Simulation summary

[PBEsol] Na2AgTl3S6 (sodium silver thallium sulfide) (#12), under biaxial strain of +1.5% in the (001) plane: E_strained − E_unstrained = 2.788 meV/atom, average in-plane stress (tensile positive) = 1.374 GPa
[PBEsol] Ga2SnTe (gallium tin telluride) (#122): volume per atom = 29.6 A^3/atom
[HSE06] Ti2WRuN4 (titanium tungsten ruthenium nitride) (#187): DOS within ~0.2 eV of E_F = 0.367 states/eV per atom
[r2SCAN] alpha-Y2Si2O7 (#2), uniaxial strain ∥ [001]: +1%, transverse dimensions constant: static relative permittivity = 13.3
[rVV10] InSbSe4 (#13) (remark: doubtful: the cells may differ in a second way, such as a distortion that only some of them made, so their differences needn't come from the stated change): relative energy vs. P2/m ordering = -11.99 meV/atom
[PET-OMAD-S (machine-learned potential)] PtZn (Pmmn), on the lattice of PtAg: compression modulus = 112 GPa
[HSE06] NbPt4S6Se4 (#156), +0.8% uniaxial deformation along [11-20]: DOS within ~0.4 eV of E_F = 0.130 states/eV per atom
[PET-OMat-S+D3(BJ) (machine-learned potential)] monoclinic ScOF (#14), under biaxial strain of +1% in the (001) plane: E_strained − E_unstrained = 2.018 meV/atom, average in-plane stress (tensile positive) = 2.739 GPa
[PBEsol] Y2CoWO6 (R-3), on the lattice of Y2CoCrO6: highest spin moment of any atom = 1.667 Bohr magnetons
[SevenNet-l3i5 (machine-learned potential)] KCeRu2O6 (potassium cerium ruthenium oxide) (#123): Hill shear modulus = 51.86 GPa, Hill-averaged Young's modulus = 142.8 GPa, C11 = 290.3 GPa, C12 = 104.1 GPa, C13 = 164.4 GPa, C33 = 320.6 GPa
[HSE06] Li2MgZnN2 (R3m): theoretical band gap E_g = 2.64 eV
[PET-OMat-S (machine-learned potential)] Zr-Fe-Hg compound Zr6FeHg5 (#71) (remark: without LO-TO splitting): highest phonon wavenumber at q = 0 (without LO–TO splitting) = 186 cm-1
[SevenNet-l3i5 (machine-learned potential)] Mg6CuGa2 (P-62m): Hill shear modulus = 13.44 GPa, Hill-averaged Young's modulus = 36.82 GPa, C11 = 75.31 GPa, C12 = 41.37 GPa, C13 = 41.31 GPa, C33 = 45.83 GPa
[PET-OMat-S (machine-learned potential)] CoPdAs (cobalt palladium arsenide) (#216): volume per atom = 15.2 A^3/atom
[HSE06] HfTiFe3Sb2 (R3m), on the lattice of HfTiFe3As2: theoretical band gap E_g = 1.94 eV
[r2SCAN] Mo2VTe4 (P-1), on the lattice of Ti2VTe4 (remark: doubtful: the cells may be in different spin or electronic states, so their differences needn't come from the stated change): DOS within ~0.4 eV of E_F = 0.401 states/eV per atom, spin polarization ratio near the Fermi energy = 6.19 %, highest spin moment of any atom = 2.600 Bohr magnetons
[PBEsol] Pt3Se (platinum selenide) (#63), P = 8 GPa: volume per atom = 15.5 A^3/atom
[MACE-MPA-0 (machine-learned potential)] Mo2Hf2C3 (molybdenum hafnium carbide) (#160): Hill shear modulus = 85.95 GPa, Hill-averaged Young's modulus = 231.2 GPa, C11 = 419.4 GPa, C12 = 168.9 GPa, C13 = 168.0 GPa, C33 = 386.2 GPa
[PET-OMat-S (machine-learned potential)] MgK2SiSe4 (#121): volume per atom = 32.4 A^3/atom
[r2SCAN] LaCo2SiN (Cmcm), on the lattice of LaMn2SiN: net magnetic moment μ = 0.59 μ_B/atom
[r2SCAN] Cs2ThCl6 (cesium thorium chloride) (#225) (remark: doubtful): hole conductivity effective mass (directional harmonic mean) = 2.535 mₑ
[HSE06] Fe-Mn-Pt-Ni compound FeMn2PtNi4 (#47) (remark: not the ground state; doubtful: it relaxed to a cell whose proportions differ from the given one's by over 8%): theoretical band gap E_g = 0.00 eV
[r2SCAN+D3(BJ)] MoSe2 (molybdenum selenide) (#11), (001) biaxial strain, ε_∥ = -3.6%, ε_⊥ = 0: ⟨d_NN⟩ = 2.511 Å, shortest Se–X distance (X in the first shell) = 2.479 Å, maximum first-shell Se–neighbour separation r_max = 2.593 Å
[HSE06] Ti-Co-Ni-Al compound Ti2Co5NiAl4 (#139), +0.5% uniaxial deformation along [001]: volume per atom = 11.8 A^3/atom
[r2SCAN] CsTcBr6 (cesium technetium bromide) (#166), at the lattice parameters of CsTcCl6: theoretical band gap E_g = 0.00 eV
[r2SCAN] Mg-W-Pd compound Mg3WPd12 (#123), P = 3 GPa: volume per atom = 14.9 A^3/atom
[CHGNet 0.3.0 (machine-learned potential)] hexagonal ZrO (P-62m): volume per atom = 13.4 A^3/atom; vs experiment: ZrO (Fm-3m): volume = 12.33 Å³/atom (diffraction)
[GW (G0W0 from HSE06)] MnRh2S4 (manganese rhodium sulfide) (#227): theoretical smallest direct gap = 1.886 eV
[vdW-DF3-opt2] KTlGe2H6 (#6): volume per atom = 16.0 A^3/atom
[PBEsol] MnFeGe (manganese iron germanide) (#194), P = 3 GPa: DOS within ~0.2 eV of E_F = 0.734 states/eV per atom, spin polarization ratio near the Fermi energy = 2.84 %, highest spin moment of any atom = 2.232 Bohr magnetons
[HSE06] In2B2NAs3 (#38), P = 9 GPa: volume per atom = 15.8 A^3/atom
[rVV10] Nb2WReTe8 (niobium tungsten rhenium telluride) (#25): DOS within ~0.4 eV of E_F = 0.592 states/eV per atom, Hill shear modulus = 23.13 GPa, Hill-averaged Young's modulus = 58.01 GPa, Poisson's ratio ν_H in the Hill approximation = 0.254